| Crystal | Symmetry | System | expt. | Theory | Remark | Result |
|---|---|---|---|---|---|---|
| vacancy-ordered double perovskite cesium tellurium chloride | No. 225 | - | - | GW (G₀W₀@PBE) | - | calculated minimum direct energy gap 4.532 eV |
| Sn2GeSeTe2 | P-3m1 | +3.6% shear strain between [0001] and [1-100] | - | PET-OMat-S (machine-learned potential) | - | E<sub>strain</sub> 5.044 meV per atom; τ<sub>shear</sub> 1.548 GPa |
| ordered InP<sub>0.8</sub>Sb<sub>0.2</sub> | No. 82 | - | - | DFT (PBEsol) | - | hole eff. mass (directional harmonic avg.) 0.069 m₀ |
| ytterbium niobate | No. 65 | - | - | MACE-MPA-0 (machine-learned potential) | - | modulus of rigidity (Hill average) 40.06 GPa; Hill Young's modulus E<sub>H</sub> 108.3 GPa; ν<sub>VRH</sub> 0.352; longitudinal sound velocity v<sub>l</sub> (polycrystalline) 5.177 km/s; isotropic aggregate V<sub>S</sub> 2.476 km/s; Debye temperature from elastic wave velocities 344.2 K |
| ordered Hf<sub>0.75</sub>Zr<sub>0.25</sub>O<sub>2</sub> | No. 38 | - | - | DFT (r2SCAN) | - | calculated electronic band gap 4.96 eV |
| Zn<sub>2</sub>NBr | - | 2D form | - | r2SCAN+D3(BJ) | - | calculated electronic band gap 0.91 eV |
| K<sub>2</sub>PbCuBr<sub>6</sub> | No. 225 | - | - | SevenNet-0 (machine-learned potential) | - | formation enthalpy -1.15 eV atom⁻¹ |
| ytterbium titanate | No. 227 | - | - | MACE-MPA-0 (machine-learned potential) | - | formation enthalpy -2.97 eV atom⁻¹ |
| Zn<sub>3</sub>InScO<sub>6</sub> | No. 160 | - | - | DFT (r2SCAN) | - | atomic volume 12.6 A^3/atom |
| wurtzite cadmium telluride | No. 186 | [1-100] axis strained uniaxially by +1% | - | DFT (PBEsol) | - | mean ε<sub>trans</sub> -0.339 % |
| ordered Ga<sub>1.5</sub>Al<sub>0.5</sub>BN<sub>3</sub> | No. 38 | at 2 GPa | - | DFT (LDA) | - | electron effective mass 0.34 m₀ |
| CuCo2Ni | I4/mmm | - | - | EAM (force field) | without LO-TO splitting | top zone-centre optical mode 310 cm^-1 |
| ZrSiC2 | P3m1 | - | - | optB88-vdW | - | electron effective mass 0.54 m₀ |
| 2H-lead(II) iodide | No. 164 | - | band gap = 2.32 eV (298 K, direct) | PBE0@PBE | - | calculated electronic band gap 3.54 eV |
| HgZnSeTe | R3m | +2.4% biaxial strain in the (0001) plane | - | PET-OMAD-S+D3(BJ) (machine-learned potential) | - | E<sub>strain</sub> 8.963 meV per atom; mean in-plane stress (negative in compression) 2.115 GPa |
| NaCu4S3 | P4/mmm | - | - | DFT (PBEsol) | - | formation enthalpy -0.39 eV atom⁻¹ |
| titanium aluminide | No. 166 | - | TiAl (P4/mmm): formation enthalpy = -73 kJ/mol | SCAN | - | formation enthalpy -0.22 eV atom⁻¹ |
| YReOs<sub>2</sub>Si<sub>2</sub> | No. 65 | at 1.5 GPa | - | optB86b-vdW | - | atomic volume 16.3 A^3/atom |
| rhombohedral Bi | R-3m | - | highest zone-centre phonon = 100 cm⁻¹ (rhombohedral, inelastic neutron scattering) | DFT (r2SCAN) | without LO-TO splitting | top zone-centre optical mode 114 cm^-1 |
| zinc-blende GeC | F-43m | - | - | DFT (LDA) | - | formation enthalpy 0.38 eV atom⁻¹ |
| AuAg<sub>2</sub>In | No. 156 | -2.4% isotropic strain within the (11-20) plane | - | DFT (PBE) | - | lattice strain perpendicular to the (11-20) planes 4.314 % |
| Cu<sub>2</sub>Ag<sub>5</sub>In<sub>3</sub> | No. 6 | -3% isotropic strain within the (001) plane | - | DFT (PBE) | - | electronic density of states near the Fermi level (within about 0.2 eV) 0.343 states/eV per atom; E<sub>strain</sub> 9.766 meV per atom; mean in-plane stress (negative in compression) -2.766 GPa |
| ordered Sr<sub>0.5</sub>Ca<sub>0.5</sub>O | No. 187 | [1-100] axis strained uniaxially by +1% | - | rigid-ion Morse (force field) | - | atomic volume 15.4 A^3/atom |
| Ag<sub>2</sub>InSn | No. 156 | (0001) in-plane biaxial strain of +2%, no out-of-plane cell relaxation | - | DFT (PBEsol) | - | nearest-neighbor distance averaged over all atoms 2.914 Å; smallest first-neighbour distance of tin 2.943 Å; distance from tin to the furthest atom in its first coordination sphere 3.325 Å |
| GeP | - | sheet, +2.4% biaxial strain in its plane | - | PET-OMat-S (machine-learned potential) | - | E<sub>strain</sub> 9.587 meV per atom; average in-plane stress (tensile positive) 1.922 N/m |
| LaAgW2O8 | C2/m | - | - | PET-OMAD-S (machine-learned potential) | - | lowest q = 0 optical phonon frequency ν<sub>opt</sub> (minus sign if imaginary) 21.85 cm^-1 |
| C | - | sheet | - | RPBE | without LO-TO splitting | top zone-centre optical mode 1547 cm^-1 |
| ilmenite CoSnO3 | R-3 | on the lattice of MnSnO3 | - | DFT (r2SCAN) | - | total magnetic moment per atom 0.00 μ_B/atom |
| ordered AlAs<sub>0.5</sub>P<sub>0.5</sub> | No. 160 | - | - | DFT (PBEsol) | - | atomic volume 21.7 A^3/atom |
| GeCO<sub>4</sub> | No. 9 | using the SnCO<sub>4</sub> cell parameters | - | DFT (PBE) | - | nearest-neighbor distance averaged over all atoms 1.540 Å; ⟨d⟩ from the Ge site to its 5 NNs 1.934 Å |
| Hf2Ag | I4/mmm | +3% biaxial strain in the (001) plane | - | DFT (PBEsol) | doubtful: differences from other cells or methods may come from unequal k-meshes, smearings or other settings; without LO-TO splitting | top zone-centre optical mode 159 cm^-1 |
| Zr2PtNi | Amm2 | -0.75% biaxial strain in the (001) plane | - | PET-OMAD-S (machine-learned potential) | - | atomic volume 17.4 A^3/atom |